## Rb2InBiCl6 (Fm-3m)
GW (G₀W₀@r2SCAN) results
photon energy at which the absorption coefficient reaches 10 μm⁻¹: 3.016 eV
optical reflectivity at a wavelength of 589 nm: 13.84 %
RI at 589 nm: 2.184
optical extinction coefficient at a wavelength of 589 nm: 0.000
RI at 193 nm: 1.770
optical extinction coefficient at a wavelength of 193 nm: 0.502

## Ga<sub>6</sub>PAs<sub>5</sub> (R3)
DFT-r2SCAN results
photon energy at which the absorption coefficient reaches 10 μm⁻¹: 2.438 eV
optical reflectivity at a wavelength of 589 nm: 34.03 %
RI at 589 nm: 3.790
optical extinction coefficient at a wavelength of 589 nm: 0.197
RI at 193 nm: 1.379
optical extinction coefficient at a wavelength of 193 nm: 2.907

## RbBaP (F-43m), with the lattice vectors of KBaP
DFT-HSE06 results
photon energy at which the absorption coefficient reaches 10 μm⁻¹: 2.642 eV
optical reflectivity at a wavelength of 589 nm: 22.46 %
RI at 589 nm: 2.798
optical extinction coefficient at a wavelength of 589 nm: 0.095
RI at 193 nm: 1.211
optical extinction coefficient at a wavelength of 193 nm: 1.450

## Ba<sub>2</sub>LaAcO<sub>4</sub>Br<sub>2</sub> (Amm2), with the lattice vectors of Ba<sub>2</sub>LaAcO<sub>4</sub>I<sub>2</sub>
DFT-HSE06 results
photon energy at which the absorption coefficient reaches 10 μm⁻¹: 5.557 eV
optical reflectivity at a wavelength of 589 nm: 8.971 %
RI at 589 nm: 1.855
optical extinction coefficient at a wavelength of 589 nm: 0.000
RI at 193 nm: 2.471
optical extinction coefficient at a wavelength of 193 nm: 0.438

## Al<sub>4</sub>SiO<sub>4</sub> (Cmc2<sub>1</sub>)
r2SCANh results
photon energy at which the absorption coefficient reaches 10 μm⁻¹: 4.617 eV
optical reflectivity at a wavelength of 589 nm: 11.53 %
RI at 589 nm: 2.028
optical extinction coefficient at a wavelength of 589 nm: 0.000
RI at 193 nm: 1.639
optical extinction coefficient at a wavelength of 193 nm: 1.590

## SrCu<sub>2</sub>SiS<sub>4</sub> (I-42m)
DFT-r2SCAN results
photon energy at which the absorption coefficient reaches 10 μm⁻¹: 2.830 eV
optical reflectivity at a wavelength of 589 nm: 22.96 %
RI at 589 nm: 2.840
optical extinction coefficient at a wavelength of 589 nm: 0.005
RI at 193 nm: 2.651
optical extinction coefficient at a wavelength of 193 nm: 1.542

## ScCuS<sub>2</sub>O<sub>8</sub> (C2/m)
DFT-r2SCAN results
photon energy at which the absorption coefficient reaches 10 μm⁻¹: 5.461 eV
optical reflectivity at a wavelength of 589 nm: 7.324 %
RI at 589 nm: 1.742
optical extinction coefficient at a wavelength of 589 nm: 0.000
RI at 193 nm: 1.493
optical extinction coefficient at a wavelength of 193 nm: 0.336

## LiSeAsS (Cm), +1% biaxial strain in the (100) plane
DFT-HSE06 results
photon energy at which the absorption coefficient reaches 10 μm⁻¹: 1.008 eV
optical reflectivity at a wavelength of 589 nm: 39.72 %
RI at 589 nm: 3.395
optical extinction coefficient at a wavelength of 589 nm: 1.792
RI at 193 nm: 2.371
optical extinction coefficient at a wavelength of 193 nm: 1.435

## N (Immm)
HSE06+D3 results
photon energy at which the absorption coefficient reaches 10 μm⁻¹: 10.35 eV
optical reflectivity at a wavelength of 589 nm: 2.145 %
RI at 589 nm: 1.343
optical extinction coefficient at a wavelength of 589 nm: 0.000
RI at 193 nm: 1.419
optical extinction coefficient at a wavelength of 193 nm: 0.000
observed: N2 (solid): refractive index = 1.22 (4 K)

## chalcopyrite MgSiP2 (I-42d), +0.5% uniaxial strain along [100]
DFT-PBEsol results
photon energy at which the absorption coefficient reaches 10 μm⁻¹: 2.638 eV
optical reflectivity at a wavelength of 589 nm: 32.81 %
RI at 589 nm: 3.681
optical extinction coefficient at a wavelength of 589 nm: 0.045
RI at 193 nm: 1.459
optical extinction coefficient at a wavelength of 193 nm: 2.604

## Sc6TeO12 (R-3), at 8 GPa
evGW@r2SCAN results
photon energy at which the absorption coefficient reaches 10 μm⁻¹: 7.733 eV
optical reflectivity at a wavelength of 589 nm: 9.892 %
RI at 589 nm: 1.918
optical extinction coefficient at a wavelength of 589 nm: 0.000
RI at 193 nm: 2.226
optical extinction coefficient at a wavelength of 193 nm: 0.000

## MnSe (P-3m1), +2% biaxial strain in the (0001) plane
rev-vdW-DF2 results
remark: doubtful: it relaxed to a cell whose proportions differ from the given one's by over 8%
photon energy at which the absorption coefficient reaches 10 μm⁻¹: 1.433 eV
optical reflectivity at a wavelength of 589 nm: 33.05 %
RI at 589 nm: 3.318
optical extinction coefficient at a wavelength of 589 nm: 1.085
RI at 193 nm: 1.671
optical extinction coefficient at a wavelength of 193 nm: 1.425
observed: unstrained MnSe (Fm-3m): refractive index = 3.12 (at 589 nm)

## Cu2CdSiSe2Te2 (C2)
DFT-PBEsol results
photon energy at which the absorption coefficient reaches 10 μm⁻¹: 1.503 eV
optical reflectivity at a wavelength of 589 nm: 34.95 %
RI at 589 nm: 3.537
optical extinction coefficient at a wavelength of 589 nm: 1.079
RI at 193 nm: 1.674
optical extinction coefficient at a wavelength of 193 nm: 2.143

## α-carbon monoxide, uniaxial strain ∥ [001]: -2.4%
r2SCAN+D3(BJ) results
photon energy at which the absorption coefficient reaches 10 μm⁻¹: 6.410 eV
optical reflectivity at a wavelength of 589 nm: 3.114 %
RI at 589 nm: 1.429
optical extinction coefficient at a wavelength of 589 nm: 0.000
RI at 193 nm: 1.900
optical extinction coefficient at a wavelength of 193 nm: 0.155
observed: CO (P213): refractive index = 1.3 (film, at 632.8 nm, 20 K, laser interferometry)

## Ca<sub>2</sub>HfGeO<sub>6</sub> (I4/m)
GW (G₀W₀@PBEsol) results
photon energy at which the absorption coefficient reaches 10 μm⁻¹: 7.574 eV
optical reflectivity at a wavelength of 589 nm: 9.658 %
RI at 589 nm: 1.902
optical extinction coefficient at a wavelength of 589 nm: 0.000
RI at 193 nm: 2.260
optical extinction coefficient at a wavelength of 193 nm: 0.000

## SrLa<sub>2</sub>PbO<sub>6</sub> (R-3), with the lattice vectors of CaLa<sub>2</sub>PbO<sub>6</sub>
DFT-PBEsol results
photon energy at which the absorption coefficient reaches 10 μm⁻¹: 3.538 eV
optical reflectivity at a wavelength of 589 nm: 15.65 %
RI at 589 nm: 2.309
optical extinction coefficient at a wavelength of 589 nm: 0.000
RI at 193 nm: 2.636
optical extinction coefficient at a wavelength of 193 nm: 1.505